Task: estimate the r²SCAN result for tantalum(IV) oxide (TaO2) (I41/a, No. 88) (under +3% shear between [110] and [001]).
Answer: hole eff. mass (directional harmonic avg.) 2.512 m0, total energy per atom referenced to zero strain 3.401 meV per atom and stress in shear 3.080 GPa

Q: What does r2SCAN+rVV10 give for C9H5N (P-1, No. 2) (+3% biaxial strain parallel to (010)) (remark: doubtful: the cell may not be fully relaxed)?
A: The computed bandgap is 3.05 eV.

Task: estimate the r²SCAN result for PbZrN2 (R-3m, No. 166) (fixed CaZrN2 cell).
Answer: elastic stiffness coefficient c33 425.2 GPa, elastic stiffness coefficient c44 136.2 GPa, Poisson's ratio (Voigt–Reuss–Hill average) 0.289, longitudinal wave speed cL in a polycrystal 6.413 km s⁻¹, speed of sound (shear waves, polycrystal) 3.495 km s⁻¹ and Debye characteristic temperature from elastic data 490.1 K

Q: What does r²SCAN give for Ba3Ag3Cd2InGe6 (F222, No. 22) (under +1.12% shear between [010] and [100])?
A: The mean nearest-neighbour distance is 2.825 Å, the shortest bond length from In to its first coordination sphere is 2.780 Å and the distance from In to its farthest first-shell neighbor is 2.797 Å.

Task: estimate the r²SCAN result for MgCdHg2Se4 (P-1, No. 2) (-1.2% biaxial strain parallel to (010)).
Answer: V/N 26.5 Å^3/atom

Task: estimate the GGA-PBEsol result for Bi2InO4F (C2/m) (-0.8% biaxial strain in the (001) plane).
Answer: median optical transition energy 6.073 eV, total energy per atom referenced to zero strain 1.356 meV per atom and mean in-plane stress (negative in compression) -1.542 GPa

Q: What does DFT-LDA give for Ti3Ir (Immm, No. 71) (remark: doubtful: it includes the strain energy of another functional's geometry)?
A: The ΔHf is -0.56 eV/atom.

Task: estimate the RPA@r2SCAN result for Sc2YSe (R3m).
Answer: ΔHf -0.83 eV/atom

Task: estimate the r²SCAN result for In4GaScAs6 (Pmm2, No. 25).
Answer: ρ_calc 5.147 g/cc, mean nearest-neighbour distance 2.580 Å, unit cell dimension a 4.263 Å, unit-cell edge length b 12.85 Å, lattice parameter c 6.028 Å and mean As-site bond distance (CN = 4) 2.616 Å

Task: estimate the TM result for VMoS3Se (P3m1, No. 156) (remark: doubtful: it includes the strain energy of another functional's geometry).
Answer: ΔHf -0.92 eV/atom

Task: estimate the MVS result for SmNiRuGe2 (I-4m2, No. 119) (at 4.5 GPa).
Answer: net magnetic moment μ 1.16 μ_B/atom

Q: What does HSE06+D3(BJ) give for BiSbSeTe2 (R3m, No. 160) (remark: doubtful: it includes the strain energy of another functional's geometry)?
A: The ΔHf is -0.23 eV/atom.

Q: What does BEEF-vdW give for C10H12N2O4 (P-1, No. 2)?
A: The V/N is 9.8 Å^3/atom.
When C10H12N2O4 (P-1) is measured, the volume is 9.23 Å³/atom (294 K, diffraction).

Q: What does rev-vdW-DF2 give for arsenic(V) chloride (AsCl5) (C2/m, No. 12) (at 2 GPa) (remark: doubtful)?
A: The hole eff. mass (directional harmonic avg.) is 1.371 m0.

Q: What does MACE-MPA-0 (machine-learned potential) give for KNaSrCaBr6 (R3, No. 146)?
A: The V/N is 36.2 Å^3/atom.

Task: estimate the HSE result for ScZr5 (Cm, No. 8) (at 2 GPa).
Answer: V/N 23.1 Å^3/atom